{"compound": "Pu4SeS3", "space_group": "Pm-3m", "system": "+2.4% biaxial strain in the (001) plane, other dimensions held", "method": "HSEsol", "calculated band-gap energy [eV]": 0.0}
{"compound": "PbSnSTe", "space_group": "R3m, #160", "method": "HSE", "calculated band-gap energy [eV]": 0.5}
{"compound": "ordered ZnS0.5Se0.5", "space_group": "Cm, #8", "method": "GGA-PBEsol", "calculated band-gap energy [eV]": 1.6}
{"compound": "Ba2ZrS2Te2", "space_group": "I4/mmm, #139", "system": "+1.5% uniaxial strain along [001]", "method": "PBE0-1/3", "calculated band-gap energy [eV]": 1.7}
{"compound": "ZrAu4", "space_group": "I4/m, #87", "system": "+1% biaxial strain in the (001) plane", "method": "HSE", "calculated band-gap energy [eV]": 0.0}
{"compound": "tetragonal zirconia", "system": "+2.25% shear strain between [100] and [001]", "method": "DSH", "calculated band-gap energy [eV]": 6.6, "experiment": "unstrained ZrO2 (tetragonal, P42/nmc): band gap 5.8 eV"}
{"compound": "SrCa5Pt3Li3", "space_group": "Cm, #8", "system": "at 2 GPa", "method": "HSE", "calculated band-gap energy [eV]": 0.0}
{"compound": "Cs4AsI", "space_group": "Imma, #74", "method": "HSE", "calculated band-gap energy [eV]": 0.3}
{"compound": "In3NAsSb", "space_group": "Cm", "system": "Cm order with 33% unlike pairs", "method": "r²SCAN", "calculated band-gap energy [eV]": 0.0}
{"compound": "Mg4CeNdSi4", "space_group": "I4/mmm, #139", "system": "+2.25% shear strain between [110] and [001]", "method": "MS-PBEl", "calculated band-gap energy [eV]": 0.0}
{"compound": "RuO2", "space_group": "P42/mnm", "system": "+4.5% shear strain between [100] and [001]", "method": "PBEsol+DMFT", "calculated band-gap energy [eV]": 0.0, "experiment": "unstrained RuO2 (P42/mnm): band gap 0 eV (a metal, no gap)"}
{"compound": "La2NiCu", "space_group": "Amm2, #38", "method": "WC", "calculated band-gap energy [eV]": 0.0}
{"compound": "VPdPt", "space_group": "Pmmm, #47", "method": "HSE", "calculated band-gap energy [eV]": 0.0}
{"compound": "Pt10AlGaAs2", "space_group": "I4/mmm, #139", "system": "on the lattice of Ni10AlGaAs2", "method": "HSE", "calculated band-gap energy [eV]": 0.0}
{"compound": "α-titanium trichloride", "system": "on the lattice of VCl3", "method": "r²SCAN+rVV10", "calculated band-gap energy [eV]": 0.0}
{"compound": "TaMoN", "space_group": "P4/nmm, #129", "system": "+2% uniaxial strain along [001]", "method": "GGA-PBEsol", "calculated band-gap energy [eV]": 0.0}